Q: What does DFT-LDA give for Al₂ScLaO₆ (P4/mmm)?
A: The calculated bandgap is 1.90 eV.

Task: estimate the SevenNet-0 (machine-learned potential) result for WMoAs2I2 (P-6m2) (remark: doubtful: it includes the strain energy of another functional's geometry).
Answer: ΔH_f 0.14 eV per atom

Task: estimate the HSE06@PBE result for Na2LiTlF6 (Fm-3m).
Answer: calculated minimum direct energy gap 5.304 eV

Q: What does PET-OMat-S (machine-learned potential) give for Cd₂AgMg (Fm3̄m)?
A: The elastic modulus C11 is 52.56 GPa, the elastic modulus C12 is 61.72 GPa and the elastic modulus C44 is 35.84 GPa.

Task: estimate the DFT (PBEsol) result for a sheet of HfPtSe3Te (+0.8% biaxial strain in its plane) (remark: doubtful).
Answer: average DOS within approximately ±0.2 eV of the Fermi level 0.144 states/eV per atom

Q: What does HSE06@PBE give for a sheet of Ga6TeSe2S3 (remark: doubtful)?
A: The ionization potential is 6.52 eV.

Q: What does DFT (PBE) give for zinc-blende BP (F-43m)?
A: The average high-frequency dielectric constant is 9.159, the directionally averaged long-wavelength refractive index is 3.026 and the extraordinary minus ordinary refractive index is 0.000.
As measured, it has an electronic permittivity of 7.8 (300 K) and a refractive index of 3.34 (at 458 nm, 298 K, Brewster angle).

Task: estimate the DFT (PBEsol) result for InAlSb2 (P3m1).
Answer: cell parameter a 4.487 Å, cell length c 21.94 Å, crystallographic density D_x 5.017 g/cm3, avg. NN distance r_NN 2.713 Å and minimum pair distance r_min around In sites 2.782 Å

Task: estimate the PET-MAD-S 1.6 (machine-learned potential) result for Nb₂TaC₃ (P3̄m1) ([0001] axis strained uniaxially by +1.2%).
Answer: volume per atom 11.3 Å^3/atom

Task: estimate the RPBE result for La₄O₄SSe (P2/m) (biaxially strained by +3.6% in the (001) plane).
Answer: volume per atom 21.9 Å^3/atom

Task: estimate the PBE+U result for Mn2CrO4 (Cc).
Answer: maximum site-projected spin moment 4.560 Bohr magnetons

Task: estimate the PBE+D2 result for Ni2GeSi (Pmm2).
Answer: average DOS within approximately ±0.2 eV of the Fermi level 0.321 states/eV per atom and mean carrier speed at the Fermi energy 5.731 10⁵ m/s

Task: estimate the rev-vdW-DF2 result for PbMgO₂ (P4mm) (remark: doubtful).
Answer: cell length c 4.392 Å

Task: estimate the DFT (PBEsol) result for magnesium aluminum oxide (R3m).
Answer: cell parameter a 5.704 Å, cell length c 14.09 Å, crystallographic density D_x 3.570 g/cm3, avg. NN distance r_NN 1.868 Å and minimum pair distance r_min around Al sites 1.823 Å
When MgAl2O4 (Fd-3m) is measured, the density is 3.578 g/cm³ (single crystal).

Q: What does DFT (PBEsol) give for InGaAs2 (P3m1)?
A: The crystallographic density D_x is 5.455 g/cm3, the avg. NN distance r_NN is 2.503 Å, the cell parameter a is 4.143 Å, the cell length c is 6.849 Å and the mean distance d_avg of the 4 nearest atoms from the As site is 2.549 Å.

Q: What does r2SCAN meta-GGA give for marcasite iron disulphide?
A: The volume per atom is 13.5 Å^3/atom.
Experiment gives it a volume of 13.61 Å³/atom (diffraction).

Task: estimate the revPBE result for body-centered cubic gold.
Answer: average DOS within approximately ±0.2 eV of the Fermi level 0.289 states/eV per atom and mean carrier speed at the Fermi energy 13.89 10⁵ m/s

Task: estimate the PBE+D3(BJ) result for AlB7N8 (Cm) (at 4 GPa) (remark: doubtful).
Answer: conduction-band effective mass 0.82 m_0

Q: What does DFT (PBEsol) give for Co₃Rh (R3̄m)?
A: The total magnetic moment per atom is 1.40 Bohr magnetons per atom.

Q: What does PBE0@PBE give for AlGa₃N₄ (Pm) (biaxially strained by -2% in the (001) plane)?
A: The calculated minimum direct energy gap is 4.307 eV.
In the lab, AlGa3N4 (alloy, P63mc) shows a band gap of 3.95 eV (film, 106 nm, 300 K, spectroscopic ellipsometry).

Q: What does PET-MAD-S 1.6 (machine-learned potential) give for In₂PAs (I4̄2d) ([001] axis strained uniaxially by +1.5%)?
A: The volume per atom is 27.1 Å^3/atom.

Task: estimate the HSE06 hybrid DFT result for PbSrPI (Pmm2).
Answer: calculated bandgap 0.64 eV

Task: estimate the DFT (PBEsol) result for carborundum (C2).
Answer: volume per atom 10.6 Å^3/atom
When SiC (R3m) is measured, the volume is 10.33 Å³/atom (diffraction).

Task: estimate the PBE+U result for SrCoF5 (C2/c).
Answer: calculated band gap on the k-point mesh, which may exceed the true gap (0 if below 0.1 eV) 2.28 eV